Within r²SCAN, Pb2P2S6 (P21/c) is found to have a formation energy per atom of -0.55 eV atom⁻¹.
Within r²SCAN, Eu2BrF3 (No. 164) is found to have a calculated minimum direct band gap of 0.89 eV.
Within r2SCAN+U+rVV10, TlNiCl3 (No. 221) is found to have a density of 5.53 g/cm3.
CuMg(CO3)2 (P-1) was studied in r²SCAN, where its density equals 3.69 g/cm3, its decomposition energy (negative if stable) equals 6 meV per atom and its E_coh equals 5.47 eV atom⁻¹.
Within r2SCAN+rVV10, Tl4CaTe3 (I4/mcm) is found to have a formation energy per atom of -0.72 eV atom⁻¹.
Within HSE, LiCuThSe3 (No. 63) is found to have a formation energy per atom of -1.39 eV atom⁻¹.
Within r²SCAN, ZrFeCoAl (No. 216) is found to have a formation energy per atom of -0.32 eV atom⁻¹.
Within GGA-PBE, Sc4ZrAlSi4 (Amm2) is found to have a formation energy per atom of -0.76 eV atom⁻¹.
Within r2SCAN with independent particles and G0W0's gap, at 589 nm, potassium germanium trichloride (No. 11) (gap: G0W0, wavelength: 589, thickness: 500) is found to have a real part of the refractive index at 589 nm (provided the direct gap exceeds the photon energy) of 1.73 and a double refraction at 589 nm (if that is longer than the direct-gap wavelength) of 0.082.
RbNb3O4F2 (No. 5) was studied in r²SCAN, where its net magnetic moment μ equals 0.00 μB/atom.
Within r²SCAN, V4Co2Ni3Si3 (Amm2) is found to have a largest atom-resolved magnetic moment of 1.38 μ_B, a saturation magnetization of 0.05 T, a Fermi-level spin polarization magnitude of 29 % and an energetic preference for ferromagnetism over the lowest-lying alternative ordering of -22 meV per magnetic atom.
TiHg (No. 123) was studied in r²SCAN, where its volume per atom equals 18.6 A^3/atom. Measurements on it find a volume of 18.29 Å³/atom (diffraction).